DFT results

GGA-PBEsol predicts that CuMn$_4$Pd$_3$ (P4/mmm, tetragonal) (remark: not the ground state; without LO-TO splitting) has a highest-frequency Γ mode without LO–TO splitting of 239 1/cm. r2SCAN+D3(BJ) predicts that Mo$_2$S$_8$TaV (Pmm2, orthorhombic) (remark: without LO-TO splitting) has a highest-frequency Γ mode without LO–TO splitting of 430 1/cm. GGA-PBEsol gives Li3Lu2ScPt3Si3 (Imm2) (remark: without LO-TO splitting) a highest-frequency Γ mode without LO–TO splitting of 410 1/cm. GGA-PBEsol gives Al$_3$In$_2$P$_5$ (I-4m2, tetragonal) (remark: without LO-TO splitting) a highest-frequency Γ mode without LO–TO splitting of 441 1/cm. r2SCAN meta-GGA gives kesterite-type Cu$_2$GeTe$_4$Zn (+1% biaxial strain in the (110) plane, other dimensions held) (remark: without LO-TO splitting) a highest-frequency Γ mode without LO–TO splitting of 209 1/cm. When unstrained InSb (zincblende, F-43m) is measured, the highest zone-centre phonon is 179.6 cm⁻¹ (300 K, polarized micro-Raman). GGA-PBEsol gives InSb (Cmcm, orthorhombic) (+2.4% biaxial strain in the (010) plane) (remark: doubtful: it relaxed to a cell whose proportions differ from the given one's by over 8%; without LO-TO splitting) a highest-frequency Γ mode without LO–TO splitting of 140 1/cm. GGA-PBEsol gives NiSn2 (R-3m) (on the lattice of AuSn2) (remark: without LO-TO splitting) a highest-frequency Γ mode without LO–TO splitting of 93 1/cm. r2SCAN meta-GGA predicts that Al$_3$As$_2$B$_2$P$_3$ (R3m, rhombohedral) (remark: without LO-TO splitting) has a highest-frequency Γ mode without LO–TO splitting of 743 1/cm. HSE06 hybrid DFT gives Cd$_5$Se$_3$Te$_2$ (R3m, rhombohedral) (-1.5% uniaxial strain along [0001]) (remark: without LO-TO splitting) a highest-frequency Γ mode without LO–TO splitting of 196 1/cm. Stillinger-Weber (force field) gives S$_2$Te$_3$Zn$_5$ (Imm2, orthorhombic) (remark: without LO-TO splitting) a highest-frequency Γ mode without LO–TO splitting of 431 1/cm. GGA-PBEsol predicts that GeIrTa (P-62m, hexagonal) (remark: without LO-TO splitting) has a highest-frequency Γ mode without LO–TO splitting of 282 1/cm. PET-OMAD-S (machine-learned potential) predicts that HfMo$_2$N$_6$Nb$_3$ (P3m1, trigonal) (remark: without LO-TO splitting) has a highest-frequency Γ mode without LO–TO splitting of 650 1/cm.